At the DFT-r2SCAN level, TmFe₂B₂ (I4/mmm, #139) shows a volume of 11.2 A^3/atom. According to r2SCANh, La₁₂NbSb₃O₂₈ (C2/m, #12) has an E_f of -3.29 eV atom⁻¹. According to DFT-r2SCAN, YMoN₃ (100) (Pna2₁, #33) has an ionization energy of 6.01 eV. According to DFT-r2SCAN, V₆MnGa (011̄2) (R3̄m, #166) has a γ_surf of 2.47 J/m^2. At the r2SCAN+rVV10 level, Sr₈Bi₅Br (I4̄, #82) shows a modulus of elasticity in shear of 18 GPa and an elastic modulus (E) of 45 GPa. At the a hybrid's calculation of manganese's light (HSE06 ΔSCF on r2SCAN+U's structure, scaled to measurement) level, LiMg₂AlSe₄ (I4̄2m, #121) shows a photon energy of Mn(II) emission of 2.23 eV. According to DFT-HSE06, BaSeF (Cmce, #64) has a calculated electronic band gap of 2.01 eV. At the DFT-r2SCAN level, Zr₆Co₂N (102̄) (P2₁/c, #14) (spin-restricted) shows a work function of 3.52 eV. At the DFT-r2SCAN level, LiSrBi (Pnma, #62) shows an E_f of -1.01 eV atom⁻¹. At the DFT-PBEsol level, TiAs₂ (Pnnm, #58) shows a B0 of 119 GPa. According to DFT-r2SCAN, CoAl₇Ru₈O₃₂ (P1̄, #2) has a largest site-resolved magnetic moment of 1.40 μB and a saturation magnetic polarisation Js of 0.00 T. According to r2SCAN+rVV10, CaHf₄Se₈ (R3̄m, #166) has an E_f of -1.63 eV atom⁻¹. According to DFT-r2SCAN, fluorite-type NbH₂ (Fm3̄m, #225) has a B0 of 187 GPa. At the r2SCAN+rVV10 level, AcFeN₂ (P4/nmm, #129) shows a largest site-resolved magnetic moment of 3.25 μB, a saturation magnetic polarisation Js of 0.00 T, an abs((N_↑ − N_↓)/(N_↑ + N_↓)) at EF of 0.00 % and a min(E_non-FM) − EFM of -366 meV per magnetic atom. According to DFT-r2SCAN, the (001) surface of VAgAl (P4/nmm) has a γ_surf of 1.24 J/m^2. At the DFT-r2SCAN level, Ca₁₆TiGe₁₅O₄₈ (112) (P1̄, #2) shows a γ_surf of 1.34 J/m^2.